DFT results

Within PBE+D3(BJ), SnTiS4 [P-3m1] is found to have a computed smallest direct gap of 0.537 eV.

When LaCo5 (P6/mmm) is measured, the ordered moment is 1.76 μB (for Co, 293 K, time-of-flight neutron powder diffraction). CaCu5-type LaCo5 [P6/mmm] was studied in WC, where its density of states within about 0.2 eV of the Fermi level equals 1.658 states/eV per atom, its spin polarisation near the Fermi level equals -79.93 % and its largest spin moment on one atom equals 1.468 μB.

When CoFe0.5Al0.5 (Pm-3m) is measured, the ordered moment is 2.68 μB (film, 10 nm, for Fe, 300 K, XMCD sum rules). Within DFT (PBE), Co2FeAl [P4/mmm] is found to have a mean Fermi velocity of 5.253 10⁵ m/s and a largest spin moment on one atom of 2.818 μB.

ZnIn2GeO6 [P-6m2] was studied in MACE-MPA-0 (machine-learned potential), where its lowest optical phonon at the zone centre (negative if imaginary) equals 59.18 cm⁻¹.

Within PET-OMat-S (machine-learned potential), Co3TlN [Pm-3m] is found to have a shear modulus (Hill average) of 75.70 GPa, a Young's modulus (Hill average) of 199.3 GPa, an elastic constant C11 of 285.2 GPa, an elastic constant C12 of 129.2 GPa, an elastic constant C44 of 74.23 GPa and a Poisson's ratio (Hill average) of 0.317.

Within DFT-LDA, In2BP2As [Imm2] is found to have a computed smallest direct gap of 0.542 eV.

TiAg2 [I4/mmm] (at a pressure of 9 GPa) was studied in DFT (PBEsol), where its density of states within about 0.2 eV of the Fermi level equals 0.978 states/eV per atom and its mean Fermi velocity equals 3.984 10⁵ m/s.

Within r²SCAN+D3(BJ), Ti2CS2 [I4/mmm] (on the lattice of Hf2CS2) is found to have a mean distance to the nearest neighbour of 2.345 Å and a mean distance from the Ti site to its 2 nearest neighbours of 2.162 Å.

LaSc2AlO6 [R32] was studied in MACE-MPA-0 (machine-learned potential), where its shear modulus (Hill average) equals 51.50 GPa, its Young's modulus (Hill average) equals 137.2 GPa, its elastic constant C11 equals 255.9 GPa, its elastic constant C12 equals 137.0 GPa, its elastic constant C13 equals 75.73 GPa and its elastic constant C33 equals 177.3 GPa.

Within DFT (PBE), CoPd2NiGe4 [Pm] (at a pressure of 3 GPa) is found to have a density of states within about 0.2 eV of the Fermi level of 0.306 states/eV per atom.

Within DFT (PBE), ZrTiH2 [Pmmm] (-2% biaxial strain in the (010) plane) is found to have a longest distance from Ti to its first shell of neighbours of 1.872 Å and a strain normal to the (010) plane of 1.960 %.

Within rev-vdW-DF2, RuIr [P-6m2] (-3% biaxial strain in the (0001) plane) is found to have a computed band gap of 0.00 eV.

Within DFT-LDA, LaInTe3 [P3m1] is found to have a computed band gap of 0.64 eV.

Within PET-OMat-S (machine-learned potential), GaNbO4 [C2/m] (biaxially strained by +1.5% in the (010) plane) is found to have an energy relative to the unstrained cell of 4.553 meV/atom and a mean in-plane stress, positive in tension of 3.592 GPa.

Within r2SCAN meta-GGA, ordered Ga0.5Al0.5P [P3m1] (uniaxial [0001] strain of -0.8%) is found to have a lowest optical phonon at the zone centre (negative if imaginary) of 97.83 cm⁻¹.

As measured, unstrained VO2 (P42/mnm) has a volume of 9.77 Å³/atom (diffraction). Within PET-OMat-S (machine-learned potential), rutile VO2 [P42/mnm] (-2% uniaxial strain along [100]) is found to have a volume of 10.2 Å³ per atom.

Pb2SbTaS6 [C2/m] was studied in SevenNet-l3i5 (machine-learned potential), where its lowest optical phonon at the zone centre (negative if imaginary) equals -61.35 cm⁻¹.

Within PBE+D3, a sheet of GaTe is found to have an ionization energy of 4.89 eV.

SnPtSe4 [P-3m1] was studied in LDA+SOC, where its density of states within about 0.2 eV of the Fermi level equals 0.220 states/eV per atom.

Within MACE-MPA-0 (machine-learned potential), In3ScO6 [R-3] (R-3 atomic arrangement with 50% mixed pairs) is found to have a shear modulus (Hill average) of 64.94 GPa, a Young's modulus (Hill average) of 171.3 GPa, a highest zone-centre vibration of the computed cell of 609.5 cm⁻¹, an energy relative to the R3 order of 2.130 meV/atom, a Poisson's ratio (Hill average) of 0.319 and a longitudinal speed of sound in a polycrystal of 6.264 km/s.

A freestanding sheet of ordered MoTe1.5S0.5 (in-plane εxx = εyy = +1.2%) was studied in optB88-vdW, where its computed band gap equals 0.78 eV.

Within DFT (PBEsol), Pb3C2Ge [Cm] is found to have a mean distance from the Pb site to its first shell of neighbours of 2.338 Å.

Within DFT (PBE), Ti2PdZn [P4/mmm] (biaxially strained by -2% in the (001) plane) is found to have a density of states within about 0.2 eV of the Fermi level of 1.048 states/eV per atom and a mean Fermi velocity of 2.507 10⁵ m/s.

Within DFT-LDA, HfMoS4 [P-6m2] (biaxially strained by -1.5% in the (0001) plane) (remark: doubtful) is found to have a density of states within about 0.2 eV of the Fermi level of 0.136 states/eV per atom.

H4CoO2BrCl [Cm] (spins alternating (001) planes) was studied in DFT (PBE), where its magnetic moment equals 0.00 μB per atom.

When SnSb (Fm-3m) is measured, the volume is 28.79 Å³/atom (diffraction). Within AM05, rock salt SnSb [Fm-3m] is found to have a volume of 28.6 Å³ per atom.

Within r2SCAN meta-GGA, ordered Ir2In0.5Al0.5B2 [C2/m] (remark: doubtful: it includes the strain energy of another functional's geometry) is found to have a formation energy of -0.33 eV per atom.

Experiment gives Ni (fcc, Fm-3m) at ambient pressure a density of 8.91 g/cm³ (298 K). Ni [I4/mmm] (at a pressure of 4 GPa) was studied in DFT-LDA, where its lattice constant a equals 2.848 Å, its lattice constant c equals 2.459 Å, its density equals 9.771 g/cm³, its mean distance to the nearest neighbour equals 2.360 Å, its shortest distance from Ni to its first shell of neighbours equals 2.360 Å and its longest distance from Ni to its first shell of neighbours equals 2.459 Å.

Within DFT (PBEsol), antifluorite K2PtBr6 (remark: doubtful) is found to have a hole mass (harmonic mean over directions) of 1.007 m_e.

Within DFT (PBE), AgCuAl2 [P2/m] (biaxially strained by +1.2% in the (001) plane) is found to have a volume of 15.5 Å³ per atom.

TiGe2O6 [C2] was studied in DFT (PBEsol) (remark: doubtful), where its hole mass (harmonic mean over directions) equals 4.000 m_e.

Within DFT (PBE), a freestanding sheet of NbSeSBr2 is found to have an electron affinity of 3.74 eV.